Compound  Space group  System  Theory  Remark  Result  expt.
CaTh<sub>3</sub>N<sub>4</sub>  Cmmm  -  r2SCAN+rVV10  -  formation energy from the elements -1.7 eV atom⁻¹  -
YCu<sub>4</sub>Al<sub>2</sub>  I4/mmm  -  r²SCAN  -  magnetization M 0.0 μ_B/atom  -
BaMg2S3  Immm  (011) surface  r²SCAN  -  γ<sub>surf</sub> 0.6 J m⁻²  -
BaV<sub>10</sub>O<sub>17</sub>  C2/c  -  r2SCAN+U  the magnetic order is undecided  magnetization M 0.4 μ_B/atom  -
InBi  F-43m  -  r2SCAN+rVV10  -  compression modulus 38 GPa  -
Rb<sub>3</sub>Mg<sub>2</sub>H<sub>7</sub>  I4/mmm  -  r²SCAN  -  volume per atom 16 Å^3/atom  -
Co2Ga3  P-3m1  (0001) surface  r²SCAN  -  γ<sub>surf</sub> 1.6 J m⁻²  -
KBPO4F  Cc  (001) surface  r²SCAN  -  γ<sub>surf</sub> 0.5 J m⁻²  -
Fe<sub>5</sub>Ga  Cmmm  -  r²SCAN  -  density 7.99 g/cm^3; decomposition energy ΔE<sub>d</sub> (compound minus competing phases) 23 meV/atom; cohesive energy per atom 4.43 eV atom⁻¹; DOS at the Fermi level 0.52 per eV per atom  -
FeO  C2/c  -  HSE06 fit to orders, Monte Carlo  classical, and 414 K with the quantum factor  Néel temperature T<sub>N</sub> from a fit to HSE06 energies of magnetic orderings 276 K  FeO (fcc Fe sublattice, Fm-3m): Néel temperature 198 K
Sc2PtSn  Fm-3m  -  r2SCAN+rVV10  -  calculated E<sub>g</sub> 0.0 eV  -
YScSi<sub>2</sub>O<sub>7</sub>  P2/c  -  r²SCAN  -  magnetization M 0.0 μ_B/atom  -
InSiS<sub>3</sub>  P-31m  -  r²SCAN  -  density 3.45 g/cm^3; decomposition energy ΔE<sub>d</sub> (compound minus competing phases) 14 meV/atom; cohesive energy per atom 3.91 eV atom⁻¹  -
CsCl-type TiCo  -  -  r²SCAN  -  compression modulus 161 GPa  bulk modulus 154 GPa
AgCoF<sub>6</sub>  P-1  -  the RPA on the spins' coupling (on r2SCAN+U's orbitals)  too small to rank the orders  energy of antiparallel relative to parallel spins in the random phase approximation 1 meV per magnetic atom  -
TiCu<sub>2</sub>P (112)  I4<sub>1</sub>/amd  -  r²SCAN  -  work function 4.3 eV  -
Cu2Al2Te3Se  C2  -  HSE  -  calculated minimum direct energy gap 2.05 eV  -
Ti<sub>2</sub>Ta<sub>3</sub>W (10-1)  P-1  -  r²SCAN  -  work function 3.5 eV  -
InGeSe  R-3m  -  DD-r2SCANH with spin-orbit coupling  -  calculated E<sub>g</sub> 0.8 eV  -
Be<sub>2</sub>Ge<sub>2</sub>AsP<sub>3</sub>  C2  -  r²SCAN  -  volume per atom 18 Å^3/atom  -
scheelite HfGeO<sub>4</sub>  -  pH: 7  a Pourbaix diagram (r2SCAN, with tabulated energies of ions and oxides)  -  ΔG<sub>pbx</sub> (pH 7, 1.23 V) 0.00 eV atom⁻¹; fraction of atoms, not counting oxygen and hydrogen, that pass into solution or the gas phase at pH 7 and a potential of 1.23 V 0.00 %; volume ratio of oxygen-containing solid products to the parent phase at pH 7 and 1.23 V 0.0  -
Ni5Ge  Cmme  -  r²SCAN  -  modulus of rigidity 81 GPa; modulus of elasticity 216 GPa  -
Cs<sub>3</sub>Fe<sub>2</sub>F<sub>9</sub>  P6<sub>3</sub>/mmc  -  r2SCAN+U  -  modulus of rigidity 12 GPa; modulus of elasticity 31 GPa  -
LaNiSb  F-43m  -  r²SCAN  -  modulus of rigidity 37 GPa; modulus of elasticity 96 GPa  -